First-principles data

| Crystal | Symmetry | System | measured | Functional | Result |
|---|---|---|---|---|---|
| TiSi2-type RuAl2 | - | -1.5% [010] uniaxial strain | RuAl2 (Fddd): a = 4.716, b = 8.011, c = 8.788 Å (powder, X-ray Rietveld refinement, on the paper's own axes); unstrained RuAl2 (Fddd): density 6.206 g/cm³ (X-ray) | HSE | lattice parameter along the a axis 4.701 Å; length of lattice vector b 7.846 Å; c-axis lattice parameter 8.775 Å; mass density 6.362 g cm⁻³; ⟨dNN⟩ 2.564 Å; minimum first-shell coordination distance d_min of Al 2.564 Å |
| rhombohedral In3GaP2Sb2 | R3m, No. 160 | biaxially strained by +1.2% in the (0001) plane | - | r²SCAN | lattice parameter along the a axis 4.378 Å; c-axis lattice parameter 42.28 Å; mass density 5.108 g cm⁻³; ⟨dNN⟩ 2.588 Å; minimum first-shell coordination distance d_min of In 2.568 Å; longest In bond length in the first coordination shell 2.828 Å |
| tetragonal Zn3S2Te | I-4m2, No. 119 | -1.5% [001] uniaxial strain | - | r²SCAN | lattice parameter along the a axis 4.021 Å; c-axis lattice parameter 16.50 Å; mass density 4.830 g cm⁻³; ⟨dNN⟩ 2.403 Å; minimum first-shell coordination distance d_min of Te 2.585 Å; longest Te bond length in the first coordination shell 2.585 Å |
| trigonal BiTeF | P3m1, No. 156 | +0.8% [11-20] uniaxial strain | - | HSE06+D3 | lattice parameter along the a axis 4.169 Å; c-axis lattice parameter 5.096 Å; mass density 7.662 g cm⁻³; ⟨dNN⟩ 2.678 Å; minimum first-shell coordination distance d_min of F 2.525 Å; longest F bond length in the first coordination shell 2.540 Å |
| rhombohedral LaFeO3 | R-3c | -1% uniaxial strain along [0001] | unstrained LaFeO3 (orthorhombic perovskite, Pbnm setting, Pnma): density 6.656 g/cm³ (X-ray density) | r²SCAN | lattice parameter along the a axis 5.623 Å; c-axis lattice parameter 13.31 Å; mass density 6.638 g cm⁻³; ⟨dNN⟩ 2.087 Å; minimum first-shell coordination distance d_min of Fe 2.008 Å; longest Fe bond length in the first coordination shell 2.008 Å |
| monoclinic Bi2Sb2SSeTe4 | Cm, No. 8 | +1% [001] uniaxial strain | - | r²SCAN+D3(BJ) | lattice parameter along the a axis 20.15 Å; length of lattice vector b 4.226 Å; c-axis lattice parameter 7.413 Å; mass density 6.799 g cm⁻³; ⟨dNN⟩ 2.910 Å; minimum first-shell coordination distance d_min of S 2.589 Å |
| Al2CO | P-4m2 | - | Al2CO (wurtzite type, P63mc): density 3.09 g/cm³ (X-ray density, x-ray diffraction) | r²SCAN | lattice parameter along the a axis 3.272 Å; c-axis lattice parameter 4.133 Å; mass density 3.075 g cm⁻³; ⟨dNN⟩ 1.924 Å |
| tetragonal Ga2AlN3 | I-4m2, No. 119 | +1.6% [110] uniaxial strain | - | r²SCAN | lattice parameter along the a axis 3.173 Å; c-axis lattice parameter 13.28 Å; mass density 5.179 g cm⁻³; ⟨dNN⟩ 1.924 Å; minimum first-shell coordination distance d_min of N 1.898 Å; longest N bond length in the first coordination shell 1.956 Å |
| RaAuSeF | P4/nmm | -1.5% biaxial strain in the (110) plane | - | HSE | lattice parameter along the a axis 4.481 Å; c-axis lattice parameter 9.288 Å; mass density 9.283 g cm⁻³; ⟨dNN⟩ 2.742 Å; minimum first-shell coordination distance d_min of Ra 2.726 Å; longest Ra bond length in the first coordination shell 2.726 Å |
| In2Ga4NP4As | P1 | +1% biaxial strain in the (100) plane | - | HSE | lattice parameter along the a axis 6.665 Å; length of lattice vector b 6.745 Å; c-axis lattice parameter 7.507 Å; mass density 4.795 g cm⁻³; ⟨dNN⟩ 2.242 Å; minimum first-shell coordination distance d_min of As 2.410 Å |
| hexagonal WHf3S8 | P-6m2, No. 187 | - | - | r²SCAN+rVV10 | lattice parameter along the a axis 3.432 Å; c-axis lattice parameter 24.85 Å; mass density 6.395 g cm⁻³; ⟨dNN⟩ 2.518 Å |
| La4PAsSb2 | P2/m | - | - | r²SCAN | lattice parameter along the a axis 7.751 Å; length of lattice vector b 4.475 Å; c-axis lattice parameter 7.808 Å; mass density 5.880 g cm⁻³; ⟨dNN⟩ 3.132 Å; cell angle beta (conventional cell) 109.3 ° |